Calculated properties

cubic perovskite GeTiO$_{3}$ by DFT (PBEsol) → volume 11 Å³/atom
Zn$_{2}$STe (P$\bar{4}$m2), -1.5% (110) biaxial strain by DFT (PBE) → hole mass (harmonic mean over directions) 0.233 m_e, energy relative to the unstrained cell 2.704 meV/atom, mean in-plane stress, positive in tension -1.107 GPa
SnSi3 (P-4m2) by GW (G₀W₀@PBE) → calculated smallest direct gap 0.910 eV
rocksalt SiC (Fm$\bar{3}$m) by DFT (PBEsol) → volume 8 Å³/atom; vs experiment: SiC (R3m): volume = 10.35 Å³/atom (diffraction)
beta-GaAlO$_{3}$ by HSE06@PBE → calculated smallest direct gap 5.059 eV; vs experiment: GaAlO3 (alloy, R-3c): band gap = 6.45 eV (film, XPS energy-loss onset)
Sr$_{3}$Fe$_{2}$O$_{5}$I$_{2}$ (I4/mmm) by PBE+D3(BJ) → density of states within about 0.4 eV of the Fermi level 0.340 states/eV per atom, spin polarisation near the Fermi level -24.29 %, largest spin moment on one atom 3.296 μB
Sc4In3YN8 (Pm), +1.6% biaxial strain in the (001) plane by DFT (PBEsol) → energy relative to the unstrained cell 7.701 meV/atom, mean in-plane stress, positive in tension 6.419 GPa, hole mass (harmonic mean over directions) 0.725 m_e
V2SSe3 (P3m1) by PBE+D3(BJ) → density of states within about 0.2 eV of the Fermi level 0.528 states/eV per atom, spin polarisation near the Fermi level -35.43 %, largest spin moment on one atom 0.789 μB
CsRbMnHgF6 (P4/nmm) by LDA+U (remark: doubtful: it includes the strain energy of another functional's geometry) → energy relative to the F-43m order -7.128 meV/atom
Cd$_{4}$S$_{3}$Se (Pm) by HSE06+D3(BJ)-ATM → calculated band gap 1.8 eV
VOCl (Pmmn), -2.4% (001) biaxial strain by r2SCAN+D3(BJ) → largest spin moment on one atom 1.873 μB, energy relative to the unstrained cell 12.58 meV/atom, mean in-plane stress, positive in tension -4.894 GPa; vs experiment: unstrained VOCl (orthorhombic, Pmmn): ordered moment = 1.48 μB (for V, 4 K)
RbSr2AsI2 (P-6m2) by DFT (PBEsol) (remark: doubtful) → mean electronic relative permittivity 5.319, long-wavelength refractive index (mean over directions) 2.306
CoNiSi$_{4}$ (cobalt nickel silicide) (R$\bar{3}$m), +2% (10$\bar{1}$0) biaxial strain by PET-MAD-S 1.6 (machine-learned potential) → energy relative to the unstrained cell 8.591 meV/atom, mean in-plane stress, positive in tension 5.271 GPa
InCo$_{2}$Sb (indium cobalt antimonide) (P$\bar{6}$m2) by SevenNet-0 (machine-learned potential) (remark: doubtful: it relaxed to a cell whose proportions differ from the given one's by over 8%) → shear modulus (Hill average) 32.84 GPa, Young's modulus (Hill average) 90.16 GPa, elastic constant C11 137.5 GPa, elastic constant C12 99.87 GPa, elastic constant C13 105.0 GPa, elastic constant C33 184.4 GPa
MnCoAl$_{2}$ intermetallic (P4/mmm) by rVV10 → density of states within about 0.2 eV of the Fermi level 0.647 states/eV per atom, mean Fermi velocity 3.194 10⁵ m/s, spin polarisation near the Fermi level -62.22 %, largest spin moment on one atom 1.510 μB
GaTa (Cmmm), -3% uniaxial strain along [010] by rSCAN (remark: doubtful) → energy relative to the unstrained cell 6.810 meV/atom
ordered In0.5Ga0.5AlSe3 (R3), +2% [11-20] uniaxial strain by HSE06@PBE (remark: doubtful: the step to a band edge, which was taken from another method's bands, may not hold here) → calculated band gap 0.9 eV
AlB$_{3}$N$_{2}$P$_{2}$ (P3m1) by DFT (PBEsol) → hole mass (harmonic mean over directions) 0.386 m_e
NaLaHf2O6 (P4/mmm) by r2SCAN meta-GGA (remark: doubtful) → hole mass (harmonic mean over directions) 1.652 m_e
EuCo2Al9 (P6/mmm) by r2SCAN meta-GGA → net magnetic moment 0.6 μB/atom
GeSiO$_{4}$ (C2), -1.5% strain applied along the [100] axis by DFT (PBEsol) (remark: doubtful) → hole mass (harmonic mean over directions) 4.732 m_e
SiSn (I$\bar{4}$m2), under an applied pressure of 2 GPa by r2SCAN meta-GGA → lattice constant a 5.280 Å, lattice constant c 3.013 Å, density 5.805 g/cm³, mean distance to the nearest neighbour 2.745 Å, shortest distance from Si to its first shell of neighbours 2.745 Å, longest distance from Si to its first shell of neighbours 3.013 Å
AlBN$_{2}$ (Pmm2), under an applied pressure of 4.5 GPa by rev-vdW-DF2 → volume 11 Å³/atom
L21 CrCo$_{2}$Si by WC → calculated band gap 0.0 eV
TiWNiCu intermetallic (P4mm) by PET-OMat-S (machine-learned potential) → formation energy 0.0 eV/atom
LaFeS$_{3}$ (lanthanum iron sulfide) (Pm$\bar{3}$m) by r2SCAN meta-GGA (remark: doubtful: it includes the strain energy of another functional's geometry) → formation energy -1.2 eV/atom
Ru$_{2}$ZrTiN$_{4}$ (ruthenium zirconium titanium nitride) (Cmmm), under an applied pressure of 2 GPa by DFT (PBEsol) → density of states within about 0.2 eV of the Fermi level 0.705 states/eV per atom, spin polarisation near the Fermi level -18.30 %, largest spin moment on one atom 0.340 μB
MgZn5O6 (Cm) by MACE-MPA-0+D3(BJ) (machine-learned potential) → lowest optical phonon at the zone centre (negative if imaginary) 77.46 cm⁻¹
Be$_{2}$ZnCd$_{3}$SSe$_{5}$ (P3m1) by DFT (PBE) → elastic Debye temperature 238.4 K
HfSiC$_{2}$ (P6$_{3}$mc) by PBE0 → calculated band gap 2.5 eV
NbN (niobium nitride) (I4$_{1}$md), +1% (100) biaxial strain by PET-OMat-S (machine-learned potential) → volume 11 Å³/atom; vs experiment: unstrained NbN (Fm-3m): volume = 10.47 Å³/atom (diffraction)
LiNbSO (Imm2) by SevenNet-l3i5 (machine-learned potential) → shear modulus (Hill average) 19.52 GPa, Young's modulus (Hill average) 52.04 GPa, highest zone-centre vibration of the computed cell 598.3 cm⁻¹